CdHg2S4Zn (P3m1), 2/2 superlattice / GGA-PBEsol / volume: 23.7 Å³ per atom
Nb2PS2Sb (Cm) / MS2 (remark: doubtful: it includes the strain energy of another functional's geometry) / formation energy: -0.70 eV per atom
BiGa2Sb (R3m) / r2SCAN meta-GGA / density of states within about 0.4 eV of the Fermi level: 0.044 states/eV per atom
CuNi2Pt (P3m1) / PET-OMat-S (machine-learned potential) / formation energy: 0.02 eV per atom
CuO3Ta (R-3c) / GGA-PBE / computed band gap: 0.81 eV; vs experiment: band gap 2.23 eV (powder, diffuse reflectance)
B4TaTi (P6/mmm), 2/2 superlattice / GGA-PBEsol / density: 8.641 g/cm³ / mean distance to the nearest neighbour: 1.971 Å / lattice constant a: 3.060 Å / lattice constant c: 12.90 Å / mean distance from Ti to its 12 nearest neighbours: 2.362 Å / mean distance from Ta to its 12 nearest neighbours: 2.421 Å
vanadium disulfide, freestanding sheet / r2SCAN meta-GGA / largest spin moment on one atom: 0.970 μB
Au3Ir4Pd3 (Pmmn), 2/2 superlattice / GGA-PBEsol / volume: 15.0 Å³ per atom
SSeSi, freestanding sheet, bilayer, parallel stacking, Se over S / r2SCAN+D3(BJ) / computed band gap: 0.68 eV
CdF2, sheet / PET-MAD-S 1.6 (machine-learned potential) (remark: doubtful: it includes the strain energy of another functional's geometry) / formation energy: -2.36 eV per atom
Fe2PdPt (Pmmm) / GGA-PBE (remark: doubtful: it includes the strain energy of another functional's geometry) / formation energy: -0.13 eV per atom
S2Se2SnV (P3m1), 2/2 superlattice / GGA-PBE / density of states within about 0.4 eV of the Fermi level: 0.469 states/eV per atom / spin polarisation near the Fermi level: 70.88 % / largest spin moment on one atom: 1.522 μB